| crystal | space group | case | theory | result | experiment |
|---|---|---|---|---|---|
| Ti$_8$YbO$_6$ | C2/m, no. 12 | - | r2SCAN | density 5.65 g/cm³; energy above competing phases 52 meV/atom; cohesive energy 6.09 eV/atom; states at Fermi level 0.48 per eV per atom | - |
| InZr$_3$CsSb$_4$ | P6/mmm, no. 191 | - | r2SCAN+rVV10 | formation energy -0.48 eV/atom | - |
| Ti$_2$Ba$_2$Si$_2$O | I4/mmm, no. 139 | - | r2SCAN | theoretical band gap 0.00 eV | - |
| Ge$_4$Te$_3$Se | R3m, no. 160 | - | HSEsol | theoretical band gap 0.35 eV | - |
| Tc$_4$ZrGe$_2$ | P4$_2$/mnm, no. 136 | - | PBEsol | volume 15.5 Å³/atom | - |
| Rb$_2$CsSeF | Pna2$_1$, no. 33 | - | HSE06 | theoretical band gap 2.92 eV | - |
| Cd2OsO6 | P42/mnm | - | HSE06 | theoretical band gap 1.40 eV | - |
| IrV$_7$ | I4/mmm, no. 139 | (116) slab | r2SCAN | surface energy 3.08 J/m2 | - |
| Be$_3$CdSe$_4$ | Pna2$_1$, no. 33 | - | HSE06 | theoretical band gap 3.72 eV | - |
| SrTi2O5 | Cmcm | - | r2SCAN | magnetic moment 0.00 μB/atom | - |
| Hf$_3$ScC$_3$ | P2/m, no. 10 | - | r2SCAN+rVV10 | bulk modulus 177 GPa | - |
| Ru2GaAlGe | I4mm | - | r2SCAN-L | magnetic moment 0.00 μB/atom | - |
| In$_2$CaP$_2$ | P6$_3$/mmc, no. 194 | - | HSE06+D3 | formation energy -0.73 eV/atom | - |
| Zn$_3$Hg$_5$S$_8$ | I-4m2, no. 119 | - | HSE06 | theoretical band gap 1.24 eV | - |
| In$_4$Pt$_2$Zr$_5$ | Pbam, no. 55 | (401) slab | r2SCAN | surface energy 1.46 J/m2 | - |
| B$_2$AsP | Cmmm, no. 65 | - | r2SCAN | bulk modulus 142 GPa | - |
| TiZrBa$_2$S$_6$ | Pc, no. 7 | - | an optimally tuned hybrid (PBE-based) | tuned share of exact exchange at short range 24.1 %; spread of the Wannier function that it's tuned on 2.75 Å² | - |
| hexagonal yttrium disilicide | - | - | LDA | volume 18.1 Å³/atom | volume 17.71 Å³/atom (diffraction) |
| HfMgGd$_2$O$_6$ | Ibca, no. 73 | (111) slab | band alignment (HSE06, as a correction to r2SCAN) | barrier for electrons from GaAs by HSE06 2.30 eV; barrier for holes from GaAs by HSE06 1.43 eV; limiting barrier from GaAs by HSE06 at the most stable face 1.43 eV | - |
| B$_3$AsO$_6$ | Cc, no. 9 | - | r2SCAN | shear modulus 7 GPa; Young's modulus 18 GPa | - |
| Cu$_3$SeI$_2$ | Imm2, no. 44 | (141) slab | r2SCAN | surface energy 0.20 J/m2 | - |
| barium hexaselenohypodiphosphate | P2$_1$/c, no. 14 | - | r2SCAN | theoretical band gap 2.59 eV | - |
| V2O5 | P42/m | - | r2SCAN+U+rVV10 | magnetic moment 0.00 μB/atom | - |
| Mg24Zn4CrV3O32 | P4/mmm | - | r2SCAN+U | density 4.26 g/cm³; energy above competing phases 68 meV/atom | - |